hexagonal diamond silicon by DFT-LDA → average volume per atom 19.7 Å3/atom [experiment: Si (Fd-3m): volume 20.02 Å³/atom (diffraction)]
potassium hexafluoroplatinate(IV) (P-3m1, No. 164) by GGA-PBE (remark: doubtful) → softest optical mode frequency at q = 0 (negative if unstable) 13.61 cm^-1
ordered KCl0.5Br0.5 (P4/mmm, No. 123) by PBE+D3 → average volume per atom 35.1 Å3/atom
ordered Ba0.5Ca0.5HfO3 (P4/mmm, No. 123) by PET-OMat-S (machine-learned potential) (remark: without LO-TO splitting) → highest Γ-point phonon frequency 806 cm^-1
Zr2Nb3C2N3 (R3m, No. 160), at 6 GPa by GGA-PBEsol → electronic density of states near the Fermi level (within about 0.2 eV) 0.325 states/eV per atom
CaTiCd4Sb4 (P2/m, No. 10) by RPBE (remark: doubtful) → electronic density of states near the Fermi level (within about 0.2 eV) 0.429 states/eV per atom
CsKMgSe2 (P-4m2, No. 115) by GGA-PBEsol → bulk modulus K 25 GPa
GaAl2As3 (Imm2) by mBJ → reciprocal of the direction-averaged inverse hole effective mass 0.266 m_e
VNbS4 (Cmmm, No. 65), at 2 GPa by rSCAN → electronic density of states near the Fermi level (within about 0.2 eV) 0.615 states/eV per atom
α-Ga2O3 (R-3c) by AM05 → me* 0.23 m_e [experiment: Ga2O3 (alpha (corundum, rhombohedral), R-3c): electron mass 0.316 m_e (film, along c, infrared ellipsometry)]
GeSb2Se4, ultrathin sheet, +1% uniaxial strain in its plane, at right angles to a shortest lattice vector by rev-vdW-DF2 (remark: doubtful) → EA 5.03 eV
copper aluminum oxide (R3m, No. 160) by SevenNet-l3i5 (machine-learned potential) (remark: doubtful: the cell is unstable against strain in DFT) → elastic stiffness coefficient c44 8.31 GPa
ordered Al0.5In1.5SbBi (Fmm2, No. 42), +2% uniaxial strain along [010], other dimensions held by GGA-PBE → electronic density of states near the Fermi level (within about 0.2 eV) 0.326 states/eV per atom, strain energy per atom 1.877 meV/atom, σ (uniaxial, tension positive) 0.989 GPa
octalithium stannate (P6_3cm, No. 185) by rigid-ion Morse (force field) → elastic stiffness coefficient c44 25.89 GPa, Poisson's ratio from the Hill-averaged bulk and shear moduli 0.403, polycrystalline P-wave velocity 6.641 km s⁻¹, polycrystalline shear wave velocity 2.683 km s⁻¹, elastic-constant Debye temperature TD 418.4 K
FeGeSiO6 (P2, No. 3) by DFT-LDA → ⟨d⟩ from the Fe site to its 4 NNs 1.741 Å
SrAl4 (I4/mmm, No. 139) by GGA-PBEsol → electronic density of states near the Fermi level (within about 0.2 eV) 0.261 states/eV per atom